{"formula": "TaLiO₃", "sg": "R3c", "case": "at 12 GPa", "xc": "PBE0@PBE", "calculated direct band gap [eV]": 6.686, "observed": "TaLiO3 (R3c) at ambient pressure: smallest direct gap 4.9 eV (298 K)"}
{"formula": "Ga3Al5N8", "sg": "Cm", "xc": "HSE06@PBE", "calculated direct band gap [eV]": 4.594}
{"formula": "Sr₅As₃H", "sg": "P6₃/mcm", "xc": "PBEsol", "calculated direct band gap [eV]": 0.591}
{"formula": "PtSnS₄", "sg": "C2/m", "case": "at 1 GPa", "xc": "optB88-vdW", "calculated direct band gap [eV]": 1.230}
{"formula": "ZnPbSSe", "sg": "R3m", "case": "on the lattice of CdZnSSe", "xc": "HSE06@PBE", "calculated direct band gap [eV]": 1.733}
{"formula": "NaCl-type MgTe", "xc": "WC", "calculated direct band gap [eV]": 2.258, "observed": "MgTe (F-43m): band gap 3.6 eV"}
{"formula": "HfCaRb₂Se₄", "sg": "C2/m", "case": "+2.4% uniaxial strain along [100]", "xc": "HSE06@PBE", "calculated direct band gap [eV]": 1.952}
{"formula": "GaAl₂LaO₆", "sg": "R3", "xc": "GW (G0W0 from PBEsol)", "calculated direct band gap [eV]": 6.003}